We ran rVV10 on triclinic C10H15N3O8 (P1, No. 1) (remark: doubtful) and found that its hole effective mass (harmonic mean over directions) is 5.202 m_0.

When rhombohedral VMnCo4Ga2 (R-3m, No. 166) (ε_biax = +1.5% in the (0001) plane) is calculated with PBEsol, the net spin moment is 0.7 μB/atom.

We ran PBEsol+DMFT on Fe6Pt5Ni (Immm) (+1% biaxial strain in the (100) plane) and found that its calculated band gap is 0.0 eV.

When CdIn4P4Se (R3m) is calculated with PET-MAD-S 1.6 (machine-learned potential), the K_0 is 61 GPa.

We ran optB88-vdW on tetragonal InAu2Sb (P4/mmm, No. 123) and found that its N(E) within ~0.2 eV of E_F is 0.418 states/eV per atom and its average Fermi velocity is 10.32 10⁵ m/s.

Experimentally, KTlCl4 (I41/a) has a volume of 30.33 Å³/atom (diffraction). We ran PBEsol on tetragonal KTlCl4 (I4_1/a, No. 88) and found that its volume per atom is 30 Å^3/atom.

In experiments on unstrained PbO (phase not stated), the band gap is 2.8 eV. When cubic PbO (Fm-3m, No. 225) (at the lattice parameters of BaO) is calculated with PBE0, the calculated band gap is 1.2 eV.

We ran HSE06+D3(BJ) on monoclinic C7H5BrSe2 (P2_1, No. 4) and found that its calculated min. direct gap is 1.834 eV and its hole effective mass (harmonic mean over directions) is 1.661 m_0.

We ran LDA on monoclinic Rb2K2AuBr2Cl (P2/m, No. 10) (ε_biax = +1.2% in the (001) plane) and found that its strain energy is 0.697 meV atom⁻¹ and its average in-plane stress (tensile positive) is 0.276 GPa.

We ran PBEsol on cubic HfCo5 (F-43m, No. 216) and found that its net spin moment is 1.1 μB/atom.

We ran PBEsol on tetragonal ordered LaPd2As1.5Sb0.5 (P-4m2, No. 115) and found that its formation enthalpy is -0.9 eV/atom.

We ran GFN1-xTB (tight binding) on trigonal InAl5As3P3 (P3m1, No. 156) (-0.75% [11-20] uniaxial strain) and found that its strain energy is 0.279 meV atom⁻¹ and its σ_uniaxial (tensile > 0) is -0.559 GPa.

We ran PBEsol on BaGe4O9 (P321) (+1.6% biaxial strain in the (11-20) plane) and found that its calculated min. direct gap is 3.210 eV.

When trigonal In3AlGa2As3Sb3 (P31m, No. 157) is calculated with PET-MAD-S 1.6 (machine-learned potential), the formation enthalpy is -0.3 eV/atom.

When orthorhombic LaPdAl (Pnma, No. 62) is calculated with PET-OMat-S (machine-learned potential), the lowest q = 0 optical phonon frequency ν_opt (minus sign if imaginary) is 55.26 cm^-1.

When monoclinic PbPt2S3Se3 (Cm, No. 8) is calculated with rev-vdW-DF2, the crystallographic density D_x is 7.715 g/cm3, the ⟨d_NN⟩ is 2.462 Å, the unit-cell edge length a is 11.53 Å, the b lattice parameter is 3.777 Å, the lattice parameter c is 9.551 Å and the cell angle beta (conventional cell) is 105.7 °.

We ran r2SCAN+D3(BJ) on hexagonal ZrTe2 (P6_3mc, No. 186) and found that its volume per atom is 31 Å^3/atom.

When tetragonal NbIr3Al2 (P4/mmm, No. 123) is calculated with PBEsol, the lowest q = 0 optical phonon frequency ν_opt (minus sign if imaginary) is 94.89 cm^-1.

We ran LDA on triclinic Al3In3Se2S4 (P1, No. 1) (remark: doubtful: it includes the strain energy of another functional's geometry) and found that its formation enthalpy is -0.8 eV/atom.

When tetragonal Y5LiIn4 (P4/mmm, No. 123) is calculated with AM05, the N(E) within ~0.2 eV of E_F is 0.743 states/eV per atom.

When trigonal Ir2AgCuAl6 (P3m1, No. 156) is calculated with r²SCAN, the N(E) within ~0.2 eV of E_F is 0.235 states/eV per atom.

We ran r²SCAN on tetragonal FeNi2Al4 (I4/mmm, No. 139) and found that its N(E) within ~0.2 eV of E_F is 0.330 states/eV per atom, its degree of spin polarisation around E_F is 31.78 %, its VRH shear modulus G is 86.83 GPa, its Hill-averaged Young's modulus is 216.0 GPa, its C11 is 225.4 GPa and its C12 is 87.22 GPa.

We ran HSEsol on orthorhombic Pb2CdSnTe4 (Cccm, No. 66) and found that its N(E) within ~0.4 eV of E_F is 0.046 states/eV per atom.

We ran PBEsol on tetragonal IrNiSi (P4/nmm, No. 129) and found that its C33 is 429.2 GPa, its C44 is 71.13 GPa, its ν_H is 0.369, its longitudinal acoustic velocity (polycrystalline average) is 5.364 km s⁻¹, its polycrystalline transverse sound velocity is 2.444 km s⁻¹ and its θ_D^el is 356.4 K.